First-principles data

Within DFT (r2SCAN), LaTa2Ir2 [No. 139] is found to have a D_calc of 13.85 g/cm3, an E_compound − E_competing phases of -15 meV per atom, a cohesive energy of 7.47 eV/atom and a total DOS at the Fermi energy of 0.64 per eV per atom. In the lab, Ga2S3 (Cc) shows a bulk modulus of 49 GPa (powder, high-pressure X-ray diffraction data of Lai et al.). Within r2SCAN+D4, Ga2S3 (gallium sesquisulfide) [No. 166] is found to have a B0 of 46 GPa. Within r2SCAN+rVV10, TlNiS [No. 129] is found to have a weighted surface energy of the Wulff shape of 0.339 J/m^2, an equilibrium morphology flatness of 1.23, an elongation of the equilibrium morphology of 1, a degree of sphericity of the equilibrium crystal habit of 0.95 and a formation energy E_f of 5 nm NPs of -0.249 eV/atom. Nb5S4 [No. 87] was studied in r2SCAN+rVV10, where its magnetic moment equals 0.00 μ_B/atom. Within the study of a defect (r2SCAN, against HSE06's band edges), Mn_Mg in Mg2GaSbN4 [No. 31] is found to have a defect formation energy at mid-gap under the most favorable growth conditions of 1.52 eV. Within DFT (r2SCAN), the (010) surface of Sr5Rh14B10 [Fmmm] is found to have a surface formation energy of 1.54 J/m^2. Within r2SCAN+rVV10, the (130) facet of Sr5Mn5O13 [No. 83] is found to have a surface formation energy of 1.44 J/m^2. NiNb3S6 [No. 182] was studied in DFT (r2SCAN), where its formation energy from the elements equals -1.20 eV/atom. In experiments on V2N (P-31m), the formation enthalpy is -264.5 kJ/mol (298 K). hexagonal divanadium nitride was studied in DFT (PBEsol), where its formation energy from the elements equals -1.12 eV/atom. The (10-10) surface of Y3GaN2 [P63/mmc] was studied in DFT-LDA, where its surface formation energy equals 1.20 J/m^2. The (11-21) surface of SmPdIn [P-62m] was studied in RPBE, where its energy of hydrogen adsorption with the revised Perdew–Burke–Ernzerhof (RPBE) functional equals -0.39 eV. Within r2SCAN+rVV10, Li2PtSn2 [No. 141] is found to have a B0 of 71 GPa. Sc2CrB6 [No. 191] (non-spin-polarized) was studied in DFT (r2SCAN), where its D_calc equals 4.22 g/cm3, its cohesive energy equals 6.09 eV/atom and its total DOS at the Fermi energy equals 0.329 per eV per atom. In2AlP3 [I-4m2] was studied in DFT (r2SCAN), where its magnetic moment equals 0.00 μ_B/atom. Within DFT (r2SCAN), the (201) facet of orthorhombic perovskite lutetium cobaltite (non-spin-polarized) (remark: may be polar) is found to have a surface formation energy of 1.96 J/m^2. KAgS [Pnma] was studied in DFT (r2SCAN), where its magnetic moment equals 0.00 μ_B/atom. Sb_Bi in Bi2(SeO3)2(SeO4) [No. 15] was studied in the study of a defect (r2SCAN, against HSE06's band edges, with one trapped carrier's self-interaction removed), where its defect formation energy at mid-gap under the most favorable growth conditions equals 0.85 eV. AgCrF4 [No. 14] was studied in hybrid DFT (HSE06) (remark: the magnetic order is undecided), where its site magnetic moment (max.) equals 2.39 Bohr magnetons and its μ_0M_s equals 0.00 T. V_O (q = 0) in Mn3Cr2Si3O12 garnet (O-rich regime) was studied in r2SCAN+U, where its E_form equals 5.90 eV. beta-Mn-type Mo3Al2C was studied in DFT-LDA, where its formation energy from the elements equals -0.21 eV/atom. Within the study of doping limits (r2SCAN+rVV10, against HSE06's band edges), IrSbTe [No. 198] is found to have an E_CBM − E_pin for n-type doping of -0.24 eV and a p-type Fermi level limit above Ev of 0.20 eV. Within DFT (r2SCAN), H_i in SrMg8Ga4 [No. 139] is found to have a H binding energy (one added atom) of 0.32 eV, a ΔV_rel(H_i) of -1.0 Å³ and a net spin moment change of the simulation cell after inserting one hydrogen atom of 0.00 Bohr magnetons. Zr2TiGaC2 [No. 194] was studied in DFT (r2SCAN), where its G equals 113 GPa and its Young's modulus equals 275 GPa. Within a hydrogen-like model (on r2SCAN+rVV10's band mass), interstitial N in SnGe7Te8 [R3m] (remark: a hydrogen-like estimate) is found to have an acceptor energy level EA measured from the top of the valence band of 0.00 eV.